Calculated properties

Formula & Space group & System & Functional & Remark & Result & experimental value \\
\hline
ilmenite-type MnSnO3 & - & ε_[1-100] = +0.75%, uniaxial & PBEsol & - & net spin moment 0.00 μB per atom & - \\
Li2TaPO6 & P4/m, tetragonal & - & HSE06@PBE & - & computed smallest direct gap 4.630 eV & - \\
In6Sn & C2/m, monoclinic & (001) biaxial strain, ε = +1.5% & PBEsol & doubtful & strain energy 1.715 meV atom⁻¹ & - \\
As4SeO & Pc & - & r²SCAN+D3(BJ) & - & atomic volume 20.3 Å^3/atom & - \\
Sn2FeTaO6 & P4/mmm, tetragonal & - & WC & not the ground state & density of states within about 0.2 eV of the Fermi energy 0.307 states/eV per atom; spin polarization near EF -47.00 %; largest local spin magnetic moment μ_spin 3.309 Bohr magnetons & - \\
Ni3Sn4 & C2/m, monoclinic & ε_[001] = -1%, uniaxial & PBEsol & - & atomic volume 17.4 Å^3/atom & unstrained Ni3Sn4 (C2/m): volume = 17.86 Å³/atom (diffraction) \\
Pb5Ge2Si5 & P3m1, trigonal & at p = 4 GPa & LDA & - & computed electronic band gap 0.00 eV & - \\
AlB5N6 & Amm2, orthorhombic & - & HSE06@PBE & - & computed smallest direct gap 4.479 eV & - \\
Al5Co2MnPtIr & Pm & - & TPSS & - & density of states within about 0.2 eV of the Fermi energy 0.372 states/eV per atom; spin polarization near EF -56.51 %; largest local spin magnetic moment μ_spin 1.107 Bohr magnetons & - \\
rock-salt ZnS & - & - & PBEsol & - & K0 99 GPa & bulk modulus = 103.6 GPa (6-coordinate, high-pressure phase) \\
CrNiSb & P-62m, hexagonal & - & PET-OMat-S (machine-learned potential) & - & atomic volume 16.3 Å^3/atom & - \\
cubic PbTiO3 & Pm-3m & - & PBE0 & - & computed electronic band gap 3.47 eV & - \\
1T-HfSe2 & P-3m1 & at 1 GPa & vdW-DF-cx & - & atomic volume 23.7 Å^3/atom & - \\
Ca2InVO6 & P4/mmm, tetragonal & - & PET-OMAD-S (machine-learned potential) & - & lowest Γ-point phonon frequency excluding acoustic modes (imaginary reported as negative) -398.5 cm⁻¹ & - \\
Al2PBr & R3m, rhombohedral & - & PBE+D3(BJ) & - & K0 26 GPa & - \\
LuNi4P2 & P4_2/mnm, tetragonal & (100) biaxial strain, ε = -0.75% & MACE-MPA-0 (machine-learned potential) & - & atomic volume 12.6 Å^3/atom & - \\
W4GaS8 & F-43m, cubic & (001) biaxial strain, ε = +0.75% & PBE & - & computed electronic band gap 0.00 eV & - \\
GeBi2Se2Te2 & I-4m2 & - & LDA & - & atomic volume 28.2 Å^3/atom & - \\
Ru5Co2MnNi2 & P4/mmm, tetragonal & same cell size and shape as Fe5Co2MnNi2 & PBEsol & - & density of states within about 0.2 eV of the Fermi energy 1.322 states/eV per atom; spin polarization near EF -26.66 %; largest local spin magnetic moment μ_spin 2.139 Bohr magnetons & - \\
AlBNAs & R3m, rhombohedral & at p = 2 GPa & r2SCAN & - & density of states within about 0.2 eV of the Fermi energy 0.141 states/eV per atom & - \\
villiaumite (NaF) & - & under +1.5% shear between [001] and [110] & PBE & - & ⟨dNN⟩ 2.358 Å; d_min(Na–first shell) 2.358 Å; longest Na bond length in the first coordination shell 2.358 Å & - \\
Si3CO8 & C2/m, monoclinic & at p = 8 GPa & PBE & - & longest Si bond length in the first coordination shell 1.885 Å; ΔV/V -4.874 % & - \\
LaYO3 & P3m1, trigonal & - & MS2 & - & ΔHf -3.65 eV per atom & - \\
SiZrO4 & I-4m2, tetragonal & (001) biaxial strain, ε = -3.6% & rigid-ion Morse (force field) & doubtful: it relaxed to a cell whose proportions differ from the given one's by over 8% & lowest Γ-point phonon frequency excluding acoustic modes (imaginary reported as negative) 117.4 cm⁻¹ & - \\